Calculated properties

1. trigonal Sn₂GeSSe₅ in P3m1, no. 156: HSE06+D3(BJ) volume 23 Å³/atom
2. monoclinic ordered Cd₀.₅Hg₀.₅S in Cm, no. 8: MACE-MPA-0 (machine-learned potential) volume 27 Å³/atom
3. monoclinic ScAlO₃ in P2₁/m, no. 11, -3% biaxial strain in the (100) plane: PBEsol volume 11 Å³/atom [measured: unstrained ScAlO3 (Pnma): volume 9.30 Å³/atom (293 K, diffraction)]
4. orthorhombic HfO₂ in Pca2₁, no. 29: r2SCAN volume 11 Å³/atom [measured: HfO2 (P21/c): volume 11.53 Å³/atom (diffraction)]
5. tetragonal CaY₂Ag₂Au in I4mm, no. 107: r2SCAN volume 24 Å³/atom
6. rhombohedral Ga₄PAs₂Sb in R3m, no. 160: GFN1-xTB (tight binding) volume 25 Å³/atom
7. tetragonal Ag₂CdPbO₄ in I4̄2m, no. 121: PBEsol volume 17 Å³/atom
8. rhombohedral CsRbSn₂O₃ in R3̄m, no. 166, -0.8% biaxial strain in the (10-10) plane: SCAN+rVV10 volume 24 Å³/atom
9. WC-type MoC, +2% biaxial strain in the (0001) plane: PBEsol volume 10 Å³/atom
10. tetragonal Y₂AsN in P4/mmm, no. 123: LDA volume 19 Å³/atom
11. orthorhombic MgCd₂HgSe₄ in Amm2, no. 38: PBEsol volume 28 Å³/atom
12. cubic TiRhCu₄ in F4̄3m, no. 216: PBEsol volume 12 Å³/atom
13. trigonal HfZrNbTe₆ in P3m1, no. 156, -1.6% biaxial strain in the (0001) plane: r2SCAN+rVV10 volume 29 Å³/atom
14. AlGa2As2Sb in P3m1: LDA volume 24 Å³/atom
15. MnP-type NiSi in Pnma: MS-PBEl volume 12 Å³/atom [measured: volume 12.10 Å³/atom (diffraction)]
16. tetragonal NiCuS₂ in P4̄m2, no. 115: SCAN+rVV10 volume 17 Å³/atom
17. orthorhombic Ir₂Rh in Immm, no. 71: SevenNet-l3i5 (machine-learned potential) volume 14 Å³/atom
18. orthorhombic CaTi₂O₄ in Cmcm, no. 63: SOGGA11 volume 11 Å³/atom [measured: volume 10.87 Å³/atom (diffraction)]
19. trigonal CaAl₂C₂ in P3̄m1, no. 164, at 4 GPa: PET-OMat-S+D3(BJ) (machine-learned potential) volume 12 Å³/atom
20. hexagonal ZrCuSn in P6₃mc, no. 186: r2SCAN-L volume 19 Å³/atom
21. In3B2P2Sb3 in R3m: PBEsol volume 24 Å³/atom
22. cubic LiAg₂Al in Fm3̄m, no. 225: r2SCAN+SOC volume 16 Å³/atom [measured: volume 15.74 Å³/atom (diffraction)]
23. Ni3In in Pm-3m, -2.4% uniaxial strain along [001]: HSE06 volume 13 Å³/atom
24. orthorhombic ordered Ga₀.₇₅Al₀.₂₅N in Pmm2, no. 25: PBEsol volume 11 Å³/atom
25. monoclinic RbSbO₂ in C2/c, no. 15: PET-OMat-S (machine-learned potential) volume 23 Å³/atom
26. half-Heusler VNiSb, at 2.5 GPa: HSE06 volume 17 Å³/atom
27. tetragonal GeS₂ in P4₁2₁2, no. 92: OFR2 volume 23 Å³/atom [measured: GeS2 (I-42d): volume 22.88 Å³/atom (diffraction)]
28. stannite Cu2ZnSiS4 in I-42m: r2SCAN volume 18 Å³/atom [measured: Cu2ZnSiS4 (Pmn21): volume 18.26 Å³/atom (296 K, diffraction)]
29. cubic BaMg₃O₄ in Pm3̄m, no. 221: PBEsol volume 13 Å³/atom
30. zinc-blende ZnSe in F-43m: r2SCAN volume 23 Å³/atom [measured: volume 22.76 Å³/atom (diffraction)]
31. TiSi4C5 in I-4: HSEsol volume 11 Å³/atom
32. tetragonal ordered Cs₁.₅Rb₀.₅Te in P4̄m2, no. 115: PBEsol volume 55 Å³/atom